PBEsol gives Nd3SbTe3 (space group P2_13) (remark: 4f levels left out) a computed bandgap of 0.39 eV.
HSE06 gives AlCuTe2 (space group Pca2_1) a computed bandgap of 1.68 eV. In the lab, AlCuTe2 (I-42d) shows a band gap of 2.06 eV.
r2SCAN+U+rVV10 gives V2TiO7 (10-1) (space group C2/c) an E_surf of 0.71 J/m².
r2SCAN+rVV10 predicts that SrBi2O4 (space group P21/m) has a volume of 17.9 Å^3/atom.
derived from HSE06, and from the study of a defect (r2SCAN+rVV10, against HSE06's band edges, with one trapped carrier's self-interaction removed) gives a K dopant on a Ba site in La2Ba9S12 (space group C2/m) an impurity acceptor level depth, measured from the closest band edge of 0.73 eV.
r²SCAN predicts that HfZrMnFeSi2 (space group Pmc21) has a crystallographic density Dx of 7.82 g/cm3, an energy above the convex hull of competing phases of 16 meV/atom, a cohesive energy per atom of 5.59 eV/atom and a N(EF) of 0.43 per eV per atom.
r2SCAN+rVV10 predicts that HfLa2Te4Se (space group Pnma) has a shear elastic modulus of 27 GPa and a modulus of elasticity of 70 GPa.
r²SCAN predicts that Ni4VW3O16 (space group C2) (remark: the magnetic order is undecided) has a maximum magnetic moment on an individual atom of 1.63 Bohr magnetons, a magnetic polarization J of 0.05 T and an E(lowest non-FM order) − E(FM) of -2 meV per magnetic atom.
r²SCAN predicts that L21 Co2MnAs (111) has an E_vac − EF of 4.64 eV.
r²SCAN gives ZnLa3O6 (space group Cmc2_1) a net magnetic moment μ of 0.10 μB per atom.
RPBE gives NiAs-type CoSb (20-21) (space group P6_3/mmc) (slab: large) a RPBE adsorption energy of H of -0.44 eV, a RPBE adsorption energy of S of -0.64 eV and a hydrogen adsorption energy minus sulfur adsorption energy calculated with the RPBE functional of 0.20 eV.
r2SCAN+rVV10 gives Mg5K3Cs3F16 (space group I4mm) a shear elastic modulus of 35 GPa and a modulus of elasticity of 90 GPa.